Simulation summary

K₂PtH₆ (Fm3̄m, No. 225) / PET-MAD-S 1.6 (machine-learned potential) / volume 14.8 Å³ per atom
CSi₂ (P3m1, No. 156) / PET-OMat-S (machine-learned potential) / volume 12.9 Å³ per atom
AlB₂N₂P (P3m1, No. 156) / MACE-MPA-0 (machine-learned potential) / volume 9.4 Å³ per atom
HfO₂ (P4₂/nmc, No. 137), ε_biax = -2% in the (001) plane / DFT (PBE) / volume 10.8 Å³ per atom; vs experiment: unstrained HfO2 (P21/c): volume 11.53 Å³/atom (diffraction)
Pb2FeN2 (I4/mmm) / MACE-MPA-0 (machine-learned potential) / volume 17.4 Å³ per atom
K₂Na₆Mn₅O₁₀ (Cm, No. 8) / PBE+U / volume 15.8 Å³ per atom
Sb4N3F3 (C2/m), at 3 GPa / DFT (PBEsol) / volume 14.5 Å³ per atom
TiZr₂Ta₅Si₄ (Cmm2, No. 35), ε_[010] = -1%, uniaxial / DFT (PBEsol) / volume 16.3 Å³ per atom
LaVZn₂ (P4/mmm, No. 123) / DFT (PBEsol) (remark: not the ground state) / volume 18.8 Å³ per atom
monoclinic CoGe / PET-OMat-S (machine-learned potential) / volume 13.4 Å³ per atom
SbB₇N₈ (Cm, No. 8) / PBE+D3(BJ) / volume 11.4 Å³ per atom
Sc₂Ru₃Cu₃C₂ (P4mm, No. 99) / DFT (PBE) / volume 13.3 Å³ per atom
BN (P-6m2), at 4 GPa / DFT (LDA) / volume 8.0 Å³ per atom; vs experiment: BN (F-43m) at ambient pressure: volume 5.91 Å³/atom (diffraction)
Ba₃ZrTi₂O₉ (P4/mmm, No. 123) / rigid-ion Morse (force field) / volume 13.5 Å³ per atom
WMoS₂Te₂ (P3m1, No. 156), ε_biax = -0.75% in the (0001) plane / PBE+D3(BJ) / volume 20.4 Å³ per atom
Pb5S2Se2Te (I-4m2) / DFT (PBEsol) (remark: doubtful: it relaxed to a cell whose proportions differ from the given one's by over 8%) / volume 32.3 Å³ per atom